{"compound": "spinel LiV₂O₄", "system": "starting from the Imma phase", "method": "GGA-PBEsol", "net spin moment [μ_B/atom]": 0.4}
{"compound": "HfMoO4", "space_group": "P21/c", "method": "LDA", "net spin moment [μ_B/atom]": 0.3}
{"compound": "HgTe", "space_group": "F-43m", "method": "PBE+D3(BJ)", "remark": "without LO-TO splitting", "ω_max(Γ) [cm^-1]": 111, "measured": "HgTe (zinc blende, F-43m): highest zone-centre phonon 116 cm⁻¹ (film, 1.5 K, resonant Raman scattering)"}
{"compound": "Sc₃CoBC₃", "space_group": "Cm", "system": "under uniaxial strain of +1.5% in the [100] direction, other dimensions fixed", "method": "PET-OMat-S (machine-learned potential)", "energy difference ΔE with respect to the unstrained lattice [meV atom⁻¹]": 2.385, "σ_uniaxial (tensile > 0) [GPa]": 4.337}
{"compound": "MoVS₄", "system": "2D sheet", "method": "vdW-DF", "density of states within about 0.2 eV of the Fermi energy [states/eV per atom]": 0.566}
{"compound": "ordered Ba₀.₅Sr₀.₅TiO₃", "space_group": "I4mm", "system": "under uniaxial strain of +4.5% in the [100] direction", "method": "GGA-PBEsol", "effective mass of electrons [mₑ]": 0.58}
{"compound": "NaLaTi₂O₆", "space_group": "Amm2", "method": "rSCAN", "remark": "doubtful", "formation energy from the elements [eV atom⁻¹]": -3.4}
{"compound": "orthorhombic perovskite NaZnF₃", "system": "biaxially strained by +3% in the (001) plane", "method": "GGA-PBEsol", "atomic volume [Å^3/atom]": 12, "measured": "unstrained NaZnF3 (Pnma): volume 11.72 Å³/atom (293 K, diffraction)"}
{"compound": "In₂Ga₂NAs₃", "space_group": "R3m", "method": "PET-OMat-S (machine-learned potential)", "atomic volume [Å^3/atom]": 23}
{"compound": "ordered GaAs₀.₂₅Sb₀.₇₅", "space_group": "R3m", "method": "LDA", "formation energy from the elements [eV atom⁻¹]": -0.2}
{"compound": "CuMnSb", "space_group": "F-43m", "method": "GGA-PBE", "remark": "not the ground state; without LO-TO splitting", "ω_max(Γ) [cm^-1]": 188}
{"compound": "Ba₂YGaS₅", "space_group": "Cmc2₁", "system": "(010) biaxial strain, ε_∥ = -1.5%, ε_⊥ = 0", "method": "GGA-PBEsol", "average nearest-neighbor distance [Å]": 2.568, "shortest bond length from S to its first coordination sphere [Å]": 2.220, "first-shell S bond distance (max.) [Å]": 2.656}